Calculated properties

According to DFT-PBE, chalcopyrite AgFeSe2 in I-42d (remark: in its own antiferromagnetic order) has a magnetic moment of 0.00 μB per atom.
According to vdW-DF3-opt2, B20 ReSi has a volume of 13.7 Å³ per atom. When it is measured, the volume is 13.61 Å³/atom (diffraction).
At the B3LYP level, MnGeP2 in I-42d (remark: in its own antiferromagnetic order) shows a magnetic moment of 0.00 μB per atom.
According to PET-OMat (a learned potential that was trained on PBE), at its own relaxed structure and not DFT's, Be₂SiO₄ in R-3 has a formation energy of -2.78 eV per atom. When Be2SiO4 (R-3) is measured, the formation enthalpy is -2146 kJ/mol, or -3.1774 eV/atom (trigonal, 298 K).
At the AM05 level, CsCl-type CsBr in Pm-3m shows a TO phonon at Γ of 55.3 cm⁻¹. In experiments on it, the zone-centre TO phonon is 74.5 cm⁻¹ (CsCl type, infrared absorption).
According to BLYP, ThMn12-type TiBe₁₂ has a magnetic moment of 0.00 μB per atom.
At the hybrid DFT (HSE06) level, GdFeO₃ perovskite shows a highest phonon at Γ with LO-TO splitting of 665 cm⁻¹.
According to PBE0, hcp Y in P6₃/mmc has a Debye temperature of 281 K. When it is measured, the Debye temperature is 256 K (hexagonal, low-temperature value).
At the MS2 level, Er in P6₃/mmc shows an isotropic shear modulus of 32.0 GPa, an isotropic Young's modulus of 78.2 GPa, an isotropic Poisson's ratio of 0.220, an elastic constant C11 of 88.2 GPa, an elastic constant C12 of 24.5 GPa and an elastic constant C13 of 24.7 GPa. As measured, Er (P63/mmc) has a shear modulus of 29.8 GPa (hcp), a Young's modulus of 73.3 GPa (hcp), a Poisson's ratio of 0.25 (hcp, 298 K), a C11 of 84.1 GPa (single crystal), a C12 of 29.4 GPa (hexagonal, single crystal, 298 K) and a C13 of 22.7 GPa (hcp, single crystal, 298 K, adiabatic).
At the rev-vdW-DF2 level, MgNi₃C in Pm-3m shows a volume of 11.0 Å³ per atom.
At the HSEsol level, Mg₂GeSe₄ in Pnma shows a formation energy of -0.98 eV per atom.
At the PBE+D3 level, palmierite-type Sr₃(PO₄)₂ shows a formation energy of -2.99 eV per atom. In experiments on Sr3(PO4)2 (R-3m), the formation enthalpy is -985.4 kcal/mol, or -3.287 eV/atom (298 K).